DFT results

formula & symmetry & system & functional & remark & result & measured \\
\hline
cubic TaPtAl & F-43m & - & GGA-PBEsol & - & m_e* 0.14 m₀ & - \\
rhombohedral CaInSCl & R3m & - & AFQMC & - & cohesion energy 3.947 eV/atom & - \\
rhombohedral Mg₂In₃GaO₈ & R-3m & -3.6% biaxial strain in the (11-20) plane & r2SCAN+D4 & - & strain energy 27.13 meV atom⁻¹; mean in-plane stress (negative in compression) -9.987 GPa & - \\
tetragonal ZrNbGe & I4/mmm & - & HLE17 & - & calculated VBM–CBM gap 0.00 eV & - \\
rhombohedral LuAl₂Ga₂N₅ & R3m & - & DD-r2SCANH & - & calculated minimum direct band gap 3.932 eV & - \\
orthorhombic indium orthovanadate (InVO₄) & Cmcm & +2.25% shear strain between [010] and [001] & PET-OMat-S (machine-learned potential) & without LO-TO splitting & highest-frequency Γ mode without LO–TO splitting 896 cm-1 & unstrained InVO4 (Cmcm): highest zone-centre phonon = 918 cm⁻¹ (Raman) \\
rhombohedral In₃Ga₄P₄As₃ & R3m & - & HSE & - & m_e* 0.08 m₀ & - \\
rhombohedral TlScTe₂ & R3m & - & BLYP & without LO-TO splitting & highest-frequency Γ mode without LO–TO splitting 207 cm-1 & - \\
Au2S & Pn-3m & - & HSE & - & cell volume per atom 24.9 Å^3/atom & volume = 21.09 Å³/atom (diffraction) \\
orthorhombic TlInF₂ & Imma & - & HSE12s & doubtful: it includes the strain energy of another functional's geometry & energy of mixing ΔE_mix (reference states: TlF and InF, both in space group P4/nmm) -5.524 meV atom⁻¹ & - \\
Ti₃ZnC₂ MAX phase & - & - & LDA & - & density of states within about 0.4 eV of the Fermi energy 0.541 states/eV per atom & - \\
tetragonal Ti₃Nb₂Pd & P4/mmm & - & GGA-PBEsol & - & stiffness matrix element C33 218.2 GPa; stiffness matrix element C44 51.74 GPa; ħω_p (directional average) 4.811 eV; ab-plane unscreened plasma frequency 5.538 eV; Drude plasma frequency for light polarized along c 2.846 eV; direction-averaged ρλ 7.654 10⁻¹⁶ Ω m² & - \\
tetragonal TiTa₂Mo & P4/mmm & - & GGA-PBEsol & - & cell volume per atom 16.7 Å^3/atom & - \\
monoclinic Na₃La₃S₃Te₂Se & Cm & - & GGA-PBEsol & - & cell volume per atom 28.0 Å^3/atom & - \\
Ag4CaBi2 & R-3m & - & LDA & - & density of states within about 0.2 eV of the Fermi energy 0.202 states/eV per atom & - \\
monoclinic ZrTiAs₂O & C2/m & - & SevenNet-0 (machine-learned potential) & - & G_VRH 21.08 GPa; Young's modulus (Voigt–Reuss–Hill average) 57.64 GPa; ν_H 0.367; longitudinal sound speed in the polycrystalline material 4.282 km/s; polycrystalline shear wave velocity 1.962 km/s; Debye temperature from elastic wave velocities 248.9 K & - \\